DFT results

compound, space group, method, remark, result, experimental value
tetragonal BiOI, "P4/nmm, #129", PBE0, the highest of several in any direction, longitudinal-optical (LO) phonon frequency at the Brillouin zone center 511 cm^-1, -
rock salt CoO, "Fm-3m, #225", BEEF-vdW, -, length of lattice vector a 4.285 Å, "a = 4.267 Å (NaCl type, 295 K)"
trigonal Rb2ZrF6, "P-3m1, #164", vdW-DF3-opt2, -, mean atomic volume 17 Å3/atom, volume = 17.60 Å³/atom (diffraction)
kagome-staircase Ni3V2O8, -, DFT (LDA), -, m_spin(Ni) 1.33 Bohr magnetons, "ordered moment = 2.28 μB (single crystal, for Ni, 0.1 K, single-crystal neutron diffraction)"
berthierite (FeSb2S4), Pnma, DFT (PBEsol), -, "sound velocity, longitudinal 4.45 km/s; shear-wave speed 2.48 km/s; T_Debye 306 K", "Debye temperature = 247 K (orthorhombic berthierite, ceramic, calorimetric, heat capacity below 6 K)"
cubic GeTe, -, r2SCAN0, -, theoretical minimum direct band gap 0.79 eV, -
ZnSO4·7H2O, P212121, r2SCANh, -, theoretical VBM–CBM gap 6.5 eV, -
tetragonal YAg2, "I4/mmm, #139", optB86b-vdW, -, length of lattice vector a 3.705 Å; c-axis lattice parameter 9.168 Å, "a = 3.701, c = 9.201 Å (MoSi2 type)"
rhombohedral CsGeBr3, R3m, DFT (r2SCAN), -, formation enthalpy -1.2 eV per atom, -
orthorhombic BaMgF4, "Cmc21, #36", DFT (PBE), -, length of lattice vector a 4.145 Å; cell length b 14.913 Å; c-axis lattice parameter 5.915 Å, "a = 4.121, b = 14.488, c = 5.815 Å (150 K, diffraction, on the paper's own axes)"
double perovskite La2MgTiO6, -, r2SCAN0, -, static relative permittivity 28, "static permittivity = 27.6 (complex perovskite, at microwave frequency)"
tolbachite (CuCl2), C2/m, r2SCANh, -, formation enthalpy -0.8 eV per atom, formation enthalpy = -220.1 kJ/mol (298 K)